Simulation summary

We ran r2SCAN on MnFe2Pt4Ni5 [Pmmm] (remark: doubtful: it includes the strain energy of another functional's geometry) and found that its formation energy from the elements is -0.30 eV atom⁻¹. When Al3Nb3As8 [P-6, hexagonal] is calculated with PET-OMat-S (machine-learned potential), the formation energy from the elements is 0.01 eV atom⁻¹. We ran PET-MAD-S 1.6 (machine-learned potential) on ordered Sn0.125Si0.375Ge0.5 [I-42m, tetragonal] and found that its formation energy from the elements is 0.05 eV atom⁻¹. When anatase titanium dioxide (anatase-type starting geometry) is calculated with GW (G₀W₀@PBE), the theoretical Eg^dir is 3.943 eV. In the lab, it shows a smallest direct gap of 3.5 eV (anatase). We ran PBEsol on YSc2Ga3N6 [Cm] and found that its density ρ is 5.894 g cm⁻³, its average nearest-neighbor distance is 2.108 Å, its unit-cell parameter a is 16.14 Å, its b-axis length is 3.110 Å, its lattice parameter c is 5.536 Å and its angle between the a and c axes of the conventional cell is 106.9 deg. We ran HSE06 on a sheet of HfSnMoS6 (remark: doubtful: the step to a band edge, which was taken from another method's bands, may not hold here) and found that its ionization energy is 5.95 eV. When YLuAl2O6 [P-3m1, trigonal] (-3.6% biaxial strain parallel to (0001), zero out-of-plane strain) is calculated with PBEsol, the mean in-plane stress σ∥ (positive = tensile) is -17.82 GPa. When NiAuCuAl [F-43m, cubic] is calculated with PW91, the theoretical band-gap energy is 0.00 eV. When tetrataenite (NiFe) (initial space group Cmmm) is calculated with PET-OMat-S (machine-learned potential), the cell volume per atom is 11.2 Å³/atom. Experiment gives NiFe (P4/mmm) a volume of 11.49 Å³/atom (diffraction). When WIrCoAl [P4mm] is calculated with PBEsol (remark: doubtful), the ρλ figure of merit for c-axis transport is 16.12 10⁻¹⁶ Ω m². When alpha-quartz germanium dioxide ((0001) in-plane biaxial strain of +1.2%) is calculated with LDA, the unit-cell parameter a is 4.935 Å, the lattice parameter c is 5.612 Å, the density ρ is 4.403 g cm⁻³, the average nearest-neighbor distance is 1.755 Å, the shortest center-to-vertex distance in the O coordination polyhedron is 1.755 Å and the distance from oxygen to the furthest atom in its first coordination sphere is 1.761 Å. In experiments on unstrained GeO2 (hexagonal quartz-like, P3121), the density is 4.28 g/cm³. In experiments on unstrained GeO2 (α-quartz type, P3121), a = 4.987, c = 5.652 Å (299 K). We ran rev-vdW-DF2 on ordered Sn0.75Ge0.25O [P2_1, monoclinic] ((010) in-plane biaxial strain of -3%) and found that its harmonic mean of the directional hole effective masses is 1.081 m_0, its elastic strain energy is 10.14 meV per atom and its mean in-plane stress σ∥ (positive = tensile) is -2.857 GPa. When SnGeS2 [P4/mmm] is calculated with LDA, the lowest zone-center optical phonon frequency (negative if imaginary) is -137.9 cm⁻¹. We ran PET-OMat-S (machine-learned potential) on Ge5Si2C [P3m1, trigonal] ((0001) in-plane biaxial strain of +0.5%) and found that its cell volume per atom is 20.1 Å³/atom. When ordered Mg0.875Zn0.125O [P2/m, monoclinic] ((010) in-plane biaxial strain of -3%) is calculated with r2SCAN, the theoretical band-gap energy is 4.66 eV. We ran LDA+U on MnNiF4 [Cmmm, orthorhombic] (remark: not the ground state; doubtful) and found that its harmonic mean of the directional hole effective masses is 1.990 m_0. When LiAsO2 (lithium metaarsenite) [R-3m, rhombohedral] is calculated with LDA, the theoretical Eg^dir is 1.624 eV. We ran PET-MAD-S 1.6+D3(BJ) (machine-learned potential) on KCsClI [P4/mmm, tetragonal] (at 2 GPa) and found that its cell volume per atom is 40.4 Å³/atom. We ran MACE-MPA-0 (machine-learned potential) on Gd2EuO3 [Imm2, orthorhombic] (+3% strain applied along the [100] axis) and found that its cell volume per atom is 20.0 Å³/atom. When zinc-blende ZnS [F-43m, cubic] (strained +0.75% in shear between [001] and [110]) is calculated with GW (G₀W₀@PBE), the theoretical Eg^dir is 3.374 eV. Experimentally, ZnS (sphalerite, F-43m) has a band gap of 3.8 eV (p-type). We ran PBE+U on Sr2NiAlO5 [Ima2] and found that its cell volume per atom is 13.4 Å³/atom. We ran PBEsol on SrRu2SnO6 [Fm-3m, cubic] and found that its formation energy from the elements is -1.41 eV atom⁻¹. When ordered PbS0.5Se0.5 [R-3m, rhombohedral] (at 3 GPa) is calculated with PBEsol, the lowest zone-center optical phonon frequency (negative if imaginary) is 61.63 cm⁻¹. We ran PBEsol on KCdSb [P4/nmm, tetragonal] ((001) in-plane biaxial strain of +3%) and found that its mean in-plane stress σ∥ (positive = tensile) is 1.363 GPa.